DFT results

Calculations on NaCu7O4 (C2/m) with AM05 yield a computed bandgap energy of 0.84 eV.

Calculations on Ag3Ni (P4/mmm, #123) with WC yield a computed bandgap energy of 0.00 eV.

With HISS, we obtain for Co2Ge3Hf3W (Amm2, #38) a computed bandgap energy of 0.00 eV.

With GW (G0W0 from HSE06), we obtain for Kr (Fm-3m, #225) (4 GPa) a computed bandgap energy of 11.47 eV. In experiments on Kr (solid) at ambient pressure, the band gap is 11.6 eV (ionization to conduction band bottom).

With HSE06@PBE, we obtain for Cs2PtI6 (Fm-3m) (+0.75% biaxial strain in the (111) plane) a computed bandgap energy of 1.30 eV. As measured, unstrained Cs2PtI6 (Fm-3m) has an optical gap of 1.3 eV (powder, UV-vis-NIR with integrating sphere).

Calculations on BaF6NaV (P312, #149) with sX-LDA yield a computed bandgap energy of 5.18 eV.

Calculations on NOSn6 (R-3, #148) (constrained to the V6NO lattice) with r2SCAN yield a computed bandgap energy of 0.00 eV.

Calculations on BaHgBi (P63/mmc) with TASK yield a computed bandgap energy of 0.00 eV.